{"compound": "trigonal Mo3 S4 Se4 W1", "space_group": "P3m1", "system": "-1% biaxial strain in the (0001) plane", "method": "PBE+D3(BJ)", "volume [Å³/atom]": 18}
{"compound": "orthorhombic Mo1 Ta1 W2", "space_group": "Pmmm", "method": "WC", "volume [Å³/atom]": 16}
{"compound": "tetragonal Ba2 F2 Fe2 O1 S2", "space_group": "I4/mmm", "method": "vdW-DF-C09", "volume [Å³/atom]": 17, "experiment": "volume = 18.03 Å³/atom (diffraction)"}
{"compound": "monoclinic Nb1 Pt2 Te6", "space_group": "C2/m", "method": "GGA-PBEsol", "volume [Å³/atom]": 26}
{"compound": "orthorhombic Cd2 S1 Te2 Zn1", "space_group": "Imm2", "system": "-1% biaxial strain in the (001) plane", "method": "Stillinger-Weber (force field)", "volume [Å³/atom]": 28}
{"compound": "Li2SrSnS4", "space_group": "I-42m", "method": "optB88-vdW", "volume [Å³/atom]": 23, "experiment": "volume = 21.94 Å³/atom (296 K, diffraction)"}
{"compound": "CaTiO3", "space_group": "P4mm", "method": "GGA-PBE", "volume [Å³/atom]": 13, "experiment": "CaTiO3 (Pnma): volume = 11.17 Å³/atom (diffraction)"}
{"compound": "alpha-B6O", "method": "SCAN", "volume [Å³/atom]": 7, "experiment": "volume = 7.37 Å³/atom (diffraction)"}